formula	theory	unit-cell edge length a [Å]	lattice parameter c [Å]	volumetric mass density [g/cc]	⟨d$_{NN}$⟩ [Å]	expt.
3R-copper(I) aluminate	DFT (PBEsol)	2.849	16.93	5.130	1.868	a = 2.856, c = 16.94 Å (295 K, powder X-ray diffraction), density = 5.104 g/cm³ (rhombohedral, X-ray)